Simulation summary

1. orthorhombic Tl₂WO₆ (Pbcn): r²SCAN E_f -1.5 eV per atom
2. orthorhombic CsKMo₃O₁₀ (Pnma): r2SCAN+U+rVV10 E_f -2.1 eV per atom
3. monoclinic AgBi₁₁In₂₀O₄₈ (C2): r2SCANh (remark: the magnetic order is undecided) maximum atomic magnetic moment μ_max 0.22 Bohr magnetons, magnetic polarization J 0.02 T, energy advantage of parallel spin alignment over the best alternative arrangement 0.0 meV per magnetic atom
4. rhombohedral Sr₃Ge₂Te₆ (R3̄c), (011̄2) face: r²SCAN valence band maximum below the vacuum level 4.8 eV
5. hexagonal Hf₄Tl₃C₂ (P6̄m2): r²SCAN E_f -0.6 eV per atom
6. orthorhombic zinc orthosilicate (Pbca): r²SCAN G 45 GPa, Young's modulus 121 GPa
7. tetragonal Zr₂Ir₂SnTe (P4̄m2), (112) face: r²SCAN (remark: on (112), C next to Zr, H to Ir and Zr) dissociative adsorption barrier of gas-phase CH₄ (r2SCAN) 0.30 eV, dissociation barrier of adsorbed CH₄ (r2SCAN) 0.62 eV, CH₄ dissociation TS energy (r2SCAN) 0.30 eV
8. orthorhombic gallium orthovanadate (Cmcm), ion: H, by: interstitial, directions: 1: a learned potential (on structures that it relaxed and DFT didn't) hydrogen interstitial migration energy along the most favorable pathway (machine-learning potential) 0.39 eV
9. monoclinic Cs₄NaSnWO₃F₉ (Pm): HSE calculated minimum direct band gap 5.59 eV, calculated fundamental gap including spin–orbit effects 5.58 eV
10. triclinic Cu₂₁Mn₃Si₃O₁₂(PO₄)₅ (P1): r²SCAN maximum atomic magnetic moment μ_max 4.00 Bohr magnetons, magnetic polarization J 0.00 T, energy advantage of parallel spin alignment over the best alternative arrangement -3 meV per magnetic atom
11. RaBa4O5 (P63/mmc): r2SCAN+rVV10 mean atomic volume 21 Å³ per atom
12. tetragonal aluminium orthovanadate (I4̄): r2SCAN+U magnetic moment 0.0 Bohr magnetons per atom
13. triclinic MnAl₇F₂₄ (P1̄): r2SCAN0 calculated E_g 5.0 eV
14. RbLuSe2 (R-3m), no spin: r²SCAN crystal density 5.87 g/cc, cohesive energy E_c 4.49 eV per atom
15. Cd3In3As2PSe3 (P3m1): r²SCAN E_f -0.6 eV per atom
16. monoclinic Zr₂O₃(OH)₂ (P2₁/c): r²SCAN electronic contribution to the dielectric constant from r2SCAN 4.24
17. NaCl-type thorium nitride: r2SCAN+rVV10 crystal density 11.89 g/cc, cohesive energy E_c 7.33 eV per atom, N(E_F) 0.504 per eV per atom [experiment: density = 11.9 g/cm³, cohesive energy = 1426 kJ/mol (heats of formation)]
18. LiBa2OsO6 (Fm-3m), (331) surface: r²SCAN surface formation energy 0.7 J m-2
19. monoclinic Y₂Ti(AsF₆)₄F₆ (C2/m): r²SCAN E_f -2.9 eV per atom
20. rhombohedral Al₆CrO₁₂ (R3̄): r2SCAN+rVV10 mean atomic volume 9 Å³ per atom
21. Sr2CaF6 (P3112): a hybrid's calculation of manganese's light (HSE06 ΔSCF on r2SCAN+U's structure, scaled to measurement) luminescence energy of divalent manganese 2.42 eV
22. tetragonal KLiTa₄Te₃ (P4/mmm): r²SCAN mean atomic volume 25 Å³ per atom
23. trigonal Li₂PaBr₆ (P3̄1m): r2SCAN+rVV10 G 14 GPa, Young's modulus 36 GPa
24. triclinic K₂LiV₅O₁₄·5H₂O (P1̄): G0W0 from r2SCAN G0W0-corrected r2SCAN minimum direct band gap 4.30 eV, minimum direct gap minus fundamental gap from G0W0 on top of r2SCAN 0.01 eV